{"compound": "(100) CoPd surface", "space_group": "Pmmn, No. 59", "system": "6.6 Å film", "method": "optB88-vdW", "remark": "doubtful: it includes the strain energy of another functional's geometry", "surface energy per unit area [J/m2]": 2.10}
{"compound": "Cd4ZnTe5", "space_group": "R3m", "system": "(11-20) surface, 9.1 Å film", "method": "optB88-vdW", "E_vac − E_CBM [eV]": 3.85}
{"compound": "rock-salt lead(II) telluride", "method": "r2SCAN meta-GGA", "unit cell dimension a [angstrom]": 6.535, "crystallographic density D_x [g/cm^3]": 7.967, "average nearest-neighbor distance ⟨d_NN⟩ [angstrom]": 3.268, "average bond length from Te to its 6 closest atoms [angstrom]": 3.268, "experimental value": "a = 6.44 Å (NaCl type (B1)), density 8.2 g/cm³ (rock salt, 300 K)"}
{"compound": "In₄GaAs₃Sb₂", "space_group": "Cm, No. 8", "method": "rev-vdW-DF2", "calculated band-gap energy [eV]": 0.00}
{"compound": "IrCuAl₂", "space_group": "P4/mmm, No. 123", "method": "PET-MAD-S 1.6 (machine-learned potential)", "lowest optical phonon frequency at Γ (imaginary shown as negative) [cm^-1]": 118.2}
{"compound": "HfO₂ (hafnia)", "space_group": "P4₂/nmc, No. 137", "system": "(100) slab, 7.1 Å film", "method": "HSE06@PBE", "calculated band-gap energy [eV]": 5.48, "experimental value": "HfO2 (phase not stated): band gap 5.6 eV (approximate, gate dielectric)"}
{"compound": "HfZr₃NbN₅", "space_group": "Imm2, No. 44", "method": "MACE-MPA-0 (machine-learned potential)", "Voigt–Reuss–Hill shear modulus [GPa]": 109.4, "E_VRH [GPa]": 288.5, "highest Γ-point phonon frequency of the simulation cell [cm^-1]": 475.6, "isotropic Poisson ratio (VRH)": 0.319, "speed of sound (longitudinal, polycrystalline) [km s⁻¹]": 6.917, "v_t (polycrystal) [km s⁻¹]": 3.567}
{"compound": "ZnAl₂O₄ (zinc aluminate)", "space_group": "I4₁/amd, No. 141", "system": "Ga(Zn) center, 1 in 4", "method": "MACE-MPA-0 (machine-learned potential)", "ΔE_sub [eV]": 0.25}
{"compound": "(112̄0) GaBP₂ surface", "space_group": "R3m, No. 160", "system": "3.5 Å film", "method": "DFT-LDA", "E_vac − E_CBM [eV]": 4.36}
{"compound": "GeP (germanium phosphide)", "system": "As(Ge) center (site 3 of 3) in a sheet, 1 in 18", "method": "PBE+D3", "remark": "doubtful: it includes the strain energy of another functional's geometry", "ΔE_sub [eV]": 1.18}
{"compound": "fluorite-type PtGa2", "space_group": "Fm-3m", "system": "Si substituting for Ga, 1 in 16", "method": "vdW-DF-cx", "remark": "doubtful: it includes the strain energy of another functional's geometry", "ΔE_sub [eV]": 0.05}
{"compound": "Mg3ZnCd2Te6", "space_group": "Cm", "method": "GLLB-SC", "electron band mass [mₑ]": 0.14}
{"compound": "TiGeSi", "space_group": "F222", "system": "(110) surface, 6.3 Å film", "method": "r2SCAN meta-GGA", "D(E) averaged from about 0.2 eV below to about 0.2 eV above E_F [states/eV per atom]": 0.415}
{"compound": "PtS (platinum monosulfide)", "space_group": "P4₂/mmc, No. 131", "system": "(101) slab, 15.1 Å film", "method": "DFT (PBEsol)", "calculated minimum direct band gap [eV]": 0.459, "experimental value": "PtS (tetragonal, B17, P42/mmc): band gap 0.64 eV (polycrystal, thermal gap, p-type)"}
{"compound": "GeCrTe₃", "space_group": "R3̄, No. 148", "system": "2D slab, 1 layer", "method": "r²SCAN+rVV10", "hole conductivity effective mass (directional harmonic mean) [mₑ]": 0.213, "maximum atom-resolved spin moment [Bohr magnetons]": 3.316}
{"compound": "C (carbon)", "space_group": "R3̄m, No. 166", "system": "2D slab, 3 layers", "method": "r²SCAN+rVV10", "remark": "doubtful", "work function [eV]": 4.33, "experimental value": "C (graphene monolayer, P63/mmc): work function 4.4 eV (monolayer, UPS)"}